trigonal ordered Sn<sub>0.75</sub>Si<sub>0.25</sub>Se<sub>2</sub> (P-3m1, #164)
functional: MACE-MPA-0+D3(BJ) (machine-learned potential)
c<sub>44</sub>: 7.76 GPa
polycrystalline Poisson's ratio ν (Hill average): 0.263

monoclinic ordered Hg<sub>0.25</sub>Zn<sub>0.75</sub>Te (Cm, #8)
functional: MACE-MPA-0 (machine-learned potential)
ΔH<sub>f</sub>: -0.41 eV atom⁻¹

WSSe, isolated sheet
functional: r²SCAN
remark: doubtful
electron affinity: 4.02 eV

monoclinic LaAgSeTe (P2<sub>1</sub>/c, #14)
functional: PBEsol+D3(BJ)
wavenumber of the lowest-lying optical phonon at the Brillouin zone centre (negative if imaginary): 48.42 cm-1

orthorhombic AgBiO<sub>2</sub> (Pmc2<sub>1</sub>, #26), (001) plane strained biaxially by +2%
functional: r²SCAN+D3(BJ)
computed VBM–CBM gap: 1.11 eV

monoclinic MnFePt<sub>2</sub>Ni<sub>4</sub> (C2/m, #12), +2.25% strain along the [001] axis, no transverse cell relaxation
functional: PBE
magnetization M: 1.23 μB per atom

Sn2PbSi (P21/m)
functional: MACE-MPA-0 (machine-learned potential)
remark: without LO-TO splitting
highest-frequency Γ mode without LO–TO splitting: 265 cm-1

cubic MnFe<sub>3</sub> (Pm-3m, #221), (001) plane strained biaxially by +1%
functional: MEAM (force field)
remark: without LO-TO splitting
highest-frequency Γ mode without LO–TO splitting: 218 cm-1

orthorhombic YNbO<sub>4</sub> (Cmmm, #65), pressurized to 3 GPa
functional: PBEsol
cell parameter a: 6.857 angstrom
b-axis lattice constant: 7.034 angstrom
lattice constant c: 3.204 angstrom
ρ<sub>calc</sub>: 5.281 g/cm³
average distance from each atom to its closest neighbor: 2.010 angstrom
minimum distance from O to its nearest neighbors: 1.930 angstrom
experiment: YNbO4 (C2/c) at ambient pressure: density 5.52 g/cm³

tetragonal TaMoN (P4/nmm, #129), (110) plane strained biaxially by -0.75%
functional: r²SCAN
cell volume per atom: 12.3 Å^3/atom
experiment: unstrained TaMoN (P4/nmm): volume 12.34 Å³/atom (diffraction)

tetragonal SrHfBi<sub>2</sub>Sb<sub>4</sub> (P4/mmm, #123), (001) plane strained biaxially by +1%
functional: PBEsol
cell volume per atom: 27.3 Å^3/atom

rhombohedral Co<sub>3</sub>NiSi<sub>8</sub> (R-3m, #166), (10-10) plane strained biaxially by -1%
functional: PBE
out-of-plane strain ε<sub>⊥</sub> for the (10-10) orientation: 0.922 %

CsSrBr3 (Pnma), -0.75% uniaxial strain along [010]
functional: PBEsol
remark: doubtful
harmonic average of the effective mass of holes over crystal directions: 6.630 m_0

HgBi2TiO6 (P4mm)
functional: PBE+D3(BJ)
electron band mass: 0.62 m_0

tetragonal ordered Ge<sub>0.5</sub>Si<sub>0.5</sub>O<sub>2</sub> (P-42<sub>1</sub>m, #113), +0.5% [001] uniaxial strain
functional: rigid-ion Morse (force field)
cell volume per atom: 8.9 Å^3/atom

rhombohedral SrFe<sub>2</sub>HfO<sub>6</sub> (R3, #146), (0001) plane strained biaxially by +3%
functional: mBJ
remark: doubtful
harmonic average of the effective mass of holes over crystal directions: 1.773 m_0

ordered W<sub>0.25</sub>Mo<sub>0.75</sub>O<sub>3</sub>, isolated sheet, biaxial strain ε<sub>∥</sub> = +2%
functional: r²SCAN
electron band mass: 0.77 m_0

sinoite (Si<sub>2</sub>N<sub>2</sub>O), -3.6% (010) biaxial strain, out-of-plane dimension fixed
functional: PBE
strain energy E<sub>s</sub>: 33.91 meV atom⁻¹
average in-plane stress (tensile positive): -12.02 GPa

cubic Sr<sub>2</sub>FeSeO<sub>6</sub> (Fm-3m, #225)
functional: PBEsol
ΔH<sub>f</sub>: -1.89 eV atom⁻¹

trigonal PbGe<sub>2</sub>Se<sub>3</sub> (P-3m1, #164)
functional: PBE
c<sub>44</sub>: 51.86 GPa
polycrystalline Poisson's ratio ν (Hill average): 0.217
longitudinal sound velocity v<sub>l</sub> (polycrystalline): 3.973 km s⁻¹
transverse acoustic velocity v<sub>T</sub> in polycrystalline form: 2.387 km s⁻¹
Debye temperature from elastic wave velocities: 268.8 K

orthorhombic ordered Sr<sub>0.5</sub>Ca<sub>0.5</sub>RuO<sub>3</sub> (Amm2, #38), +1.6% strain along the [001] axis, no transverse cell relaxation
functional: AM05
density of electronic states g(E) within roughly 0.2 eV on either side of the Fermi level: 0.696 states/eV per atom

rhombohedral CSi<sub>3</sub> (R3m, #160), (0001) plane strained biaxially by -2.4%
functional: PBEsol
remark: doubtful
strain energy E<sub>s</sub>: 10.15 meV atom⁻¹

CdHg3STe3 (Pmm2), +1.5% uniaxial strain along [100]
functional: PBE
remark: without LO-TO splitting
highest-frequency Γ mode without LO–TO splitting: 214 cm-1

TlBr, isolated sheet
functional: SCAN
electron affinity: 2.20 eV